formula & space group & system & method & remark & volume [Å³ per atom] & measured \\
\hline
Sr$_{4}$GeTeI$_{2}$ & P2/m & - & r²SCAN & - & 39 & - \\
In3GaS4Te2 & P1 & - & HSE & - & 30 & - \\
Fe$_{4}$CoNiB$_{4}$ & C2/m & - & HSE03 & - & 9 & - \\
Hf2W3VC6 & P3m1 & - & PET-OMAD-S (machine-learned potential) & - & 11 & - \\
PdF2-type MgF$_{2}$ & - & - & r²SCAN & - & 10 & MgF2 (P42/mnm): volume = 10.88 Å³/atom (diffraction) \\
Mg2Pb3S5 & R-3m & +1% uniaxial strain along [1-100] & r²SCAN & - & 23 & - \\
Sc$_{2}$CdSi$_{2}$ & P4/mbm & - & SCAN & - & 18 & - \\
Mo$_{2}$Si$_{3}$C$_{5}$ & R3m & -1% uniaxial deformation along [0001] & GGA-PBEsol & - & 11 & - \\
ZrGe & P63/mmc & - & SevenNet-0 (machine-learned potential) & doubtful: it relaxed to a cell whose proportions differ from the given one's by over 8% & 21 & - \\
Zr$_{6}$PdSi$_{2}$ & P$\bar{6}$2m & - & r²SCAN & - & 20 & - \\
In$_{3}$NPAs & P3m1 & - & r²SCAN & - & 23 & - \\
TaB$_{3}$ & C2/m & - & PET-OMat-S (machine-learned potential) & - & 10 & - \\